Simulation summary

Q: What does r2SCAN give for AlFe [P4/mmm]?
A: The average volume per atom is 12.6 Å³ per atom.
Measurements on AlFe (Pm-3m) find a volume of 12.32 Å³/atom (diffraction).

Task: estimate the PBEsol result for Sc$_{6}$Se$_{2}$S$_{3}$ [C2/m].
Answer: average volume per atom 19.2 Å³ per atom

Q: What does r2SCAN give for Hf2Cd [I4/mmm]?
A: The average volume per atom is 21.6 Å³ per atom.

Task: estimate the r2SCAN+rVV10 result for GaLi$_{2}$BS$_{4}$ [I$\bar{4}$].
Answer: average volume per atom 17.2 Å³ per atom

Task: estimate the revTPSS result for B2 IrSc.
Answer: average volume per atom 16.3 Å³ per atom
Experiment gives it a volume of 16.48 Å³/atom (diffraction).

Q: What does r2SCAN give for FePd15Cu4 [P4/mmm]?
A: The average volume per atom is 14.2 Å³ per atom.

Q: What does r2SCAN+rVV10 give for RbAu4Sn4 [P42/nmc]?
A: The average volume per atom is 25.1 Å³ per atom.

Q: What does r2SCAN give for Ga$_{3}$V$_{4}$ [I4/mmm]?
A: The average volume per atom is 14.5 Å³ per atom.

Q: What does r2SCAN+rVV10 give for Bi3NbO7 [P-1]?
A: The average volume per atom is 15.7 Å³ per atom.

Task: estimate the r2SCAN result for CuSbTe [Pmn2$_{1}$].
Answer: average volume per atom 24.1 Å³ per atom

Q: What does r2SCAN+rVV10 give for InYTe$_{3}$ [R3m]?
A: The average volume per atom is 33.0 Å³ per atom.

Task: estimate the HSE06 result for ScAg$_{3}$Cl$_{6}$ [R$\bar{3}$].
Answer: average volume per atom 24.3 Å³ per atom

Task: estimate the rev-vdW-DF2 result for Th2OsBr2 [R-3m].
Answer: average volume per atom 30.1 Å³ per atom

Q: What does r2SCAN give for BaAl(BO3)F2 [P-62c]?
A: The average volume per atom is 12.1 Å³ per atom.
Measurements on BaAl(BO3)F2 (P63/m) find a volume of 12.12 Å³/atom (diffraction).

Q: What does r2SCAN+rVV10 give for InAs [P4$_{2}$/mnm]?
A: The average volume per atom is 29.6 Å³ per atom.
Experimentally, InAs (F-43m) has a volume of 27.79 Å³/atom (diffraction).

Q: What does r2SCAN+rVV10 give for W$_{2}$Ti$_{3}$ [P4$_{2}$/mnm]?
A: The average volume per atom is 16.1 Å³ per atom.